Debye temperature: theory against experiment

Zr2PTe2 (R-3m)
- calculated, r2SCAN+rVV10: 248 K
- measured: 250 K (single crystal, calorimetric, T^3 term of heat capacity)

PtSn4 (Ccce)
- calculated, r²SCAN: 228 K
- measured: 210 K (orthorhombic PtSn4-type, single crystal, calorimetric, specific heat)

L12 UAl3
- calculated, SevenNet-0 (machine-learned potential): 289 K
- calculated, GGA-PBEsol: 390 K
- calculated, r²SCAN: 389 K
- measured: 378 K (calorimetric, compacted powder, from low-temperature T^3 term, adiabatic calorimetry)

rock-salt RbF (Fm-3m)
- calculated, DFT-LDA: 240.7 K
- calculated, GGA-PBE: 219.8 K
- calculated, GGA-PBEsol: 226.9 K
- measured: 228 K
- measured: 212 K (NaCl structure, 298 K, from elastic constants)
- measured: 216 K (NaCl structure, 298 K, from Debye-Waller factors, X-ray/neutron diffraction or Mossbauer)

SrCo2Al9 (P6/mmm)
- calculated, r²SCAN: 551 K
- calculated, GGA-PBEsol: 530.1 K
- measured: 436 K (calorimetric, relaxation calorimetry)

InBi (P4/nmm)
- calculated, r2SCAN+rVV10: 148 K
- calculated, PET-OMat-S (machine-learned potential): 121.8 K
- calculated, MACE-MPA-0 (machine-learned potential): 119.3 K
- measured: 140 K (B10 tetragonal, calorimetric, low-temperature limit)

rock-salt PbTe
- calculated, GGA-PBE: 176.2 K
- calculated, PBE0: 185 K
- calculated, DFT-LDA: 193.1 K
- measured: 125 K (cubic, single crystal)
- measured: 130 K (calorimetric)
- measured: 176.7 K (rock salt, 0 K, from elastic constants, ultrasonic wave velocity)

perovskite KNiF3 (Pm-3m)
- calculated, r2SCAN+U: 481 K
- measured: 478 K (cubic perovskite, 298 K, from elastic constants, from Hill-average sound velocities, ultrasonic pulse)

half-Heusler TiNiSn (F-43m)
- calculated, GGA-PBE: 394 K
- calculated, DFT-LDA: 418 K
- calculated, r²SCAN: 416 K
- measured: 417 K (calorimetric, low-temperature specific heat)

double perovskite Sr2CuTeO6
- calculated, r2SCAN+U, from the elastic constants: 427 K
- calculated, GGA-PBEsol: 406.5 K
- calculated, r²SCAN: 430 K
- measured: 381 K (polycrystal, calorimetric, T^3 term of the heat capacity below 10 K)

HfV2Ga4 (I4/mmm)
- calculated, r²SCAN: 437 K
- measured: 419 K (calorimetric, low-temperature heat capacity)

A15 Mo3Ge
- calculated, HSE: 501.8 K
- calculated, GGA-PBEsol: 483.4 K
- calculated, r²SCAN: 481.9 K
- measured: 510 K (polycrystal, calorimetric, low-temperature specific heat)